Within PBE+rVV10L, a nanosheet of P2Te2S is found to have a calculated E_gap of 0.70 eV.
Within GGA-PBEsol, ScAu2 in I4/mmm, #139 is found to have a mean atomic volume of 17.8 Å³ per atom.
Within GGA-PBE, InGaBP3 in Cm, #8 is found to have a ΔEf of -0.08 eV/atom.
Within PET-OMAD-S (machine-learned potential), LuSe (lutetium monoselenide) in F-43m, #216 is found to have a ΔEf of -1.18 eV/atom.
Within PET-MAD-S 1.6 (machine-learned potential), Hf3ZrSe8 in C2/m, #12 is found to have a mean atomic volume of 25.3 Å³ per atom.
Within r²SCAN, 33R-carborundum in R3m, #160 is found to have a calculated E_gap of 2.36 eV. Measurements on it find a band gap of 3.0 eV (33R, 4.2 K).
Within GGA-PBEsol, SnGe2SeTe2 in P-3m1 is found to have an average DOS within approximately ±0.2 eV of the Fermi level of 0.031 states/eV per atom.
Within PET-MAD-S 1.6 (machine-learned potential), W2MoPd3Si3 in I4mm, #107 (remark: doubtful: it relaxed to a cell whose proportions differ from the given one's by over 8%) is found to have an isotropic shear modulus μ (Hill approximation) of 72.58 GPa, a Hill Young's modulus EH of 195.7 GPa, a single-crystal elastic constant C11 of 261.6 GPa, a single-crystal elastic constant C12 of 199.6 GPa, a single-crystal elastic constant C13 of 187.2 GPa and a single-crystal elastic constant C33 of 258.8 GPa.
Within r²SCAN, Ge2Si3 in R3m, #160 is found to have a calculated lowest direct bandgap of 1.217 eV.
MnMoGa2 in P21/m was studied in MACE-MPA-0 (machine-learned potential), where its isotropic shear modulus μ (Hill approximation) equals 45.57 GPa and its Hill Young's modulus EH equals 120.7 GPa.
Within PBE+D3, cubic perovskite barium lithium fluoride is found to have a mean atomic volume of 13.0 Å³ per atom.
Within GGA-PBEsol, SrGa2ZrO6 in R32, #155 is found to have a cell parameter a of 5.427 Å, a cell parameter along the c axis of 13.03 Å, a density ρ of 6.210 g/cm3 and a mean nearest-neighbour distance of 2.012 Å.
Tl2TeCl6 in Fm-3m, #225 (uniaxially strained by +1% along [001]) was studied in LDA, where its lowest zone-center optical phonon frequency (negative if imaginary) equals -48.27 1/cm.
antifluorite Li2S in Fm-3m (-2% biaxial strain in the (001) plane) was studied in GGA-PBEsol, where its E(ε) − E(0) equals 3.733 meV per atom and its mean in-plane stress σ∥ (positive = tensile) equals -2.040 GPa.
SnPb2SiGe4 in Amm2, #38 (under biaxial strain of -1.5% in the (010) plane) was studied in LDA (remark: doubtful: the average over energy may be far from the value at the Fermi level itself, and can even change the other way), where its average DOS within approximately ±0.2 eV of the Fermi level equals 0.059 states/eV per atom.
Within GGA-PBEsol, Ge3Si3N8 in R3, #146 is found to have a density ρ of 4.658 g/cm3, a mean nearest-neighbour distance of 1.771 Å, a cell parameter a of 9.409 Å, a cell parameter along the c axis of 5.778 Å and a ⟨d⟩ from the Ge site to its 4 NNs of 1.844 Å.
Ba2HfZrO6 in Fm-3m, #225 (under biaxial strain of +0.5% in the (001) plane) was studied in GGA-PBEsol, where its electron band mass equals 0.47 m0.
Sr3Zr2TiO9 in Cmmm (+0.75% shear strain between [010] and [100]) was studied in PBE0+D3(BJ)-ATM (remark: doubtful: the cell may not be fully relaxed), where its calculated lowest direct bandgap equals 5.222 eV.
HfVN2 in P4/mmm, #123 (FM) was studied in LDA, where its average DOS within approximately ±0.4 eV of the Fermi level equals 0.728 states/eV per atom and its largest atomic spin magnetic moment equals 0.000 Bohr magnetons.
WZ indium(III) phosphide was studied in r²SCAN, where its mean atomic volume equals 25.7 Å³ per atom. Experimentally, InP (F-43m) has a volume of 25.03 Å³/atom (diffraction).
Within LDA, MgCdS2 in P3m1, #156 is found to have a mean atomic volume of 23.0 Å³ per atom.
Within GGA-PBEsol, α-calcium metal (at a pressure of 4 GPa) is found to have a mean atomic volume of 34.2 Å³ per atom. Experimentally, Ca (Fm-3m) at ambient pressure has a volume of 43.34 Å³/atom (diffraction).
Within LDA, HfZr2TiO8 in Cmmm (remark: doubtful: it includes the strain energy of another functional's geometry) is found to have a ΔEf of -3.65 eV/atom.
GeSiO4 in P21/c, #14 (uniaxially strained by -1% along [100]) was studied in rigid-ion Morse (force field), where its mean atomic volume equals 8.8 Å³ per atom.